DFT results

r²SCAN+rVV10 gives tetragonal WPbO4 a lattice constant a of 5.454 angstrom and a length of lattice vector c of 11.924 angstrom. Measurements on it find a = 5.456, c = 11.992 Å (1 K, diffraction). GGA-PBEsol gives HgSO4 (space group No. 31) a lattice constant a of 6.565 angstrom, a length of lattice vector b of 4.821 angstrom and a length of lattice vector c of 4.870 angstrom. Experiment gives HgSO4 (Pmn21) a = 6.581, b = 4.785, c = 4.821 Å (diffraction, on the paper's own axes). HSE06+D3 gives Cs2CdGe3S8 (space group P212121) a lattice constant a of 7.371 angstrom, a length of lattice vector b of 12.079 angstrom and a length of lattice vector c of 16.964 angstrom. In experiments on it, a = 7.419, b = 12.51, c = 17.084 Å (293 K, diffraction, on the paper's own axes). optB86b-vdW gives Heusler Ni2TiGa (space group Fm-3m) a lattice constant a of 5.850 angstrom. Experimentally, it has a = 5.88 Å (diffraction). B3LYP gives cubic InAs (space group No. 216) (at the r2SCAN+rVV10 geometry) a calculated smallest direct gap of 0.52 eV. As measured, InAs (F-43m) has a band gap of 0.42 eV (zinc blende). HSE06 gives thortveitite-type Mn2P2O7 (space group No. 12) a static k value of 9.5. When Mn2P2O7 (C2/m) is measured, the static permittivity is 7.34 (ceramic, microwave frequency). r²SCAN+rVV10 predicts that Os4EuSb12 (space group No. 204) has a lattice constant a of 9.336 angstrom. Experiment gives Os4EuSb12 (Im-3) a = 9.319 Å (filled skutterudite). r²SCANh gives FeI2 (space group P-3m1) a calculated E_gap of 2.32 eV. HSE06+D3 predicts that hexagonal perovskite Nb4Ba5O15 has a static k value of 50.9. When it is measured, the static permittivity is 42 (powder, microwave dielectric resonator). PBE+D3 gives InCuTe2 (space group No. 122) a modulus of elasticity in shear (isotropic) of 19.6 GPa, an aggregate Young's modulus of 51.9 GPa, a ν (polycrystalline) of 0.325, an elastic constant C11 of 65.3 GPa, an elastic constant C12 of 41.9 GPa and an elastic constant C13 of 41.1 GPa. Measurements on InCuTe2 (I-42d) find a Young's modulus of 64 GPa (chalcopyrite, ultrasound) and a Poisson's ratio of 0.313. B3LYP predicts that V2NaO4 (space group No. 15) has a calculated E_gap of 1.70 eV. BLYP gives In2Zn2S5 (space group No. 160) a lattice constant a of 3.997 angstrom and a length of lattice vector c of 47.890 angstrom. In the lab, it shows a = 3.85, c = 46.27 Å (IIIa, 300 K). GGA-PBE predicts that zinc-blende CuCl has a volume per atom of 19.9 Å^3/atom. As measured, CuCl (F-43m) has a volume of 19.90 Å³/atom (diffraction). revPBE+D3 gives delta-Ni2Si a volume per atom of 10.4 Å^3/atom. Experimentally, it has a volume of 10.92 Å³/atom (diffraction). HSE06 gives Mo3Zn2O8 (space group No. 186) (structure optimized with r2SCAN+U) a calculated E_gap of 2.92 eV. Experimentally, it has a band gap of 1.75 eV (polar hexagonal A2Mo3O8 (kamiokite type), single crystal, optical transmittance). BEEF-vdW gives potassium red bronze (Mo3KO9) a calculated E_gap of 0.63 eV. revPBE predicts that Sn2P2Se6 (space group No. 14) (remark: it relaxed far from the starting structure) has a volume per atom of 29.8 Å^3/atom. As measured, it has a volume of 25.23 Å³/atom (diffraction). BEEF-vdW predicts that orthorhombic OsB2 has a modulus of elasticity in shear (isotropic) of 173 GPa, an aggregate Young's modulus of 437 GPa, a ν (polycrystalline) of 0.263, an elastic constant C11 of 534 GPa, an elastic constant C12 of 174 GPa and an elastic constant C13 of 121 GPa. When it is measured, the Young's modulus is 410 GPa. r²SCAN gives α-quartz-type GaAsO4 a modulus of elasticity in shear (isotropic) of 23.3 GPa, an aggregate Young's modulus of 57.7 GPa, a ν (polycrystalline) of 0.236, an elastic constant C11 of 54.0 GPa, an elastic constant C12 of 20.4 GPa and an elastic constant C13 of 23.6 GPa. Experimentally, it has a C11 of 59.32 GPa (single crystal, Brillouin spectroscopy) and a C12 of 21.1 GPa (single crystal, Brillouin spectroscopy). revTPSS predicts that beta-pyrochlore Os2CsO6 has a volume per atom of 14.8 Å^3/atom. r²SCAN, corrected for spin-orbit coupling predicts that Cs2NaBiCl6 (space group Fm-3m) has an E_f of -1.83 eV/atom. optB88-vdW predicts that full-Heusler SnNbNi2 has a volume per atom of 14.8 Å^3/atom. Measurements on it find a volume of 14.58 Å³/atom (diffraction). AM05 predicts that tetragonal Pb2CsBr5 (space group No. 140) has a bulk modulus B of 12 GPa. In the lab, Pb2CsBr5 (I4/mcm) shows a bulk modulus of 11.5 GPa (tetragonal layered, high-pressure diffraction). revTPSS gives Ag8SiS6 (space group Pna21) (remark: it relaxed far from the starting structure) a volume per atom of 19.0 Å^3/atom. Experiment gives Ag8SiS6 (Pna21) a volume of 19.59 Å³/atom (diffraction). B3LYP gives Mn3Sn (space group P63/mmc) a lattice constant a of 6.009 angstrom and a length of lattice vector c of 4.788 angstrom. In experiments on Mn3Sn (P63/mmc), a = 5.66, c = 4.53 Å (hexagonal DO19). BEEF-vdW gives Cr3B4 (space group Immm) a magnetic moment of 0.00 μ_B/atom. GGA-PBEsol gives CdCs2Ge3Se8 (space group No. 19) a lattice constant a of 7.698 angstrom, a length of lattice vector b of 12.689 angstrom and a length of lattice vector c of 17.710 angstrom. Measurements on it find a = 7.705, b = 12.682, c = 17.821 Å (293 K, diffraction, on the paper's own axes). HSEsol predicts that wurtzite CdS (remark: the highest of several in any direction) has an ωLO(Γ) of 305 cm⁻¹. In the lab, it shows a zone-centre LO phonon of 305 cm⁻¹. r²SCAN predicts that NbMn2 (space group P63/mmc) has a cohesive energy per atom of 4.34 eV/atom. RPBE predicts that SbO2 (space group Pna21) has a calculated smallest direct gap of 1.80 eV. In experiments on it, the band gap is 3.26 eV (powder, UV-vis absorption at room temperature). HSE06 predicts that RhSb3 (space group No. 204) (geometry optimized with r2SCAN) has a calculated E_gap of 0.13 eV. r²SCANh gives alpha-CaSiN2 (geometry optimized with r2SCAN) a calculated smallest direct gap of 4.73 eV. In the lab, it shows an optical gap of 4.16 eV (orthorhombic, powder, diffuse reflection spectrum).